Computed values

crystal & symmetry & case & measured & method & volume [Å³/atom] \\
\hline
GeOSn & P63mc & - & - & r²SCAN+rVV10 & 25.8 \\
molybdenum(III) oxide & Pbca & - & - & r²SCAN+U & 11.8 \\
Cd2TeS & I-42d & - & - & r²SCAN+rVV10 & 29.4 \\
B2FeO6Ru & R-3 & - & - & r²SCAN+U & 9.1 \\
F6Hg2Pb & Immm & - & - & r2SCAN meta-GGA & 15.1 \\
FeTa3O6F6 & P21/c & - & - & r²SCAN+U+rVV10 & 13.7 \\
MgRu5 & Pbcm & spin-unpolarized & - & r2SCAN meta-GGA & 14.9 \\
sulfur monoxide & P-1 & - & - & r²SCAN+rVV10 & 19.6 \\
GeO5Zn3 & P21 & spin-unpolarized & - & r2SCAN meta-GGA & 13.0 \\
AcFe2Ge2 & C2/m & - & - & r2SCAN meta-GGA & 19.7 \\
O12Ru4Sr & Im-3 & - & - & r2SCAN meta-GGA & 11.9 \\
BiF7Ru & P-1 & - & - & r²SCAN+rVV10 & 14.1 \\
Mg2HfAs & P4/nmm & - & - & r²SCAN+rVV10 & 20.9 \\
FeHfS5Zr & P21/c & - & - & HSE06+D3 & 20.8 \\
Te6Ti5 & C2/c & - & - & r²SCAN+rVV10 & 24.2 \\
Ag5Au3Si2 & Pmma & - & - & r2SCAN meta-GGA & 18.0 \\
scandium borate & Cmcm & - & ScBO3 (R-3c): volume 9.93 Å³/atom (diffraction) & r2SCAN meta-GGA & 10.4 \\
HfN3NiY & Cmcm & - & - & r2SCAN meta-GGA & 11.7 \\
Ag5Al & Cmmm & spin-unpolarized & - & r2SCAN meta-GGA & 16.9 \\
fcc cobalt monohydride & - & - & - & r2SCAN meta-GGA & 6.7 \\
Ag2O5RuSc & C2/m & - & - & r2SCAN meta-GGA & 13.6 \\
CoGa2Se3 & P-3m1 & - & - & r²SCAN+rVV10 & 21.6 \\
NSnTi3 & Pm-3m & - & - & r2SCAN meta-GGA & 14.9 \\
CuRuO3 & P-1 & - & - & r2SCAN meta-GGA & 10.5 \\
Fe2NbRu2Sn2Zr & P-4m2 & - & - & r²SCAN+rVV10 & 15.8 \\
CoMoPt2 & Pmmn & - & - & r2SCAN meta-GGA & 14.2 \\
CaNNa21O37Zr12 & Cm & - & - & HSE06 hybrid DFT & 12.8 \\
In2N3Sc2 & R-3m & - & - & r2SCAN meta-GGA & 14.8 \\
AlTaV2 & P4/mmm & - & - & r2SCAN meta-GGA & 15.6 \\
BiNbSbSe6 & P-1 & - & - & r²SCAN+rVV10 & 27.3 \\
TiTa3N6 & C2/m & - & - & r2SCAN meta-GGA & 11.9 \\
B3Be6Sc2Si3Zr4 & P-62m & - & - & r2SCAN meta-GGA & 13.2 \\